DFT results

compound & space group & case & method & cell volume per atom [Å³ per atom] & expt. \\
\hline
Sn2Al2CuP5 & P2_12_12, #18 & - & r²SCAN+rVV10 & 21.6 & - \\
Ru2SrO4 & I4_1/amd, #141 & - & r²SCAN & 14.6 & - \\
Mo2TaN5 & Pca2_1, #29 & - & r²SCAN & 11.2 & - \\
ScFe2SbS5 & P-1, #2 & - & r²SCAN+rVV10 & 21.2 & - \\
VRu2O6 & P2_1/c, #14 & - & r²SCAN+U & 10.3 & - \\
RhZnLa2Se6 & P1, #1 & ISPIN = 1 & r²SCAN+rVV10 & 23.8 & - \\
AlFe2Lu3Si2 & Cmcm, #63 & - & r²SCAN & 18.2 & - \\
Mo4Te3 & P4/nmm, #129 & - & r²SCAN+rVV10 & 20.7 & - \\
PdCuO2 & Pmm2, #25 & - & r²SCAN & 11.7 & - \\
Os4UPa & F-43m, #216 & - & r²SCAN & 17.9 & - \\
ordered SrMg0.5Hg0.5Sn & P3m1, #156 & - & r²SCAN+rVV10 & 29.0 & - \\
BaAlBO3F2 & P6_3/m, #176 & - & r²SCAN & 12.1 & volume = 12.12 Å³/atom (diffraction) \\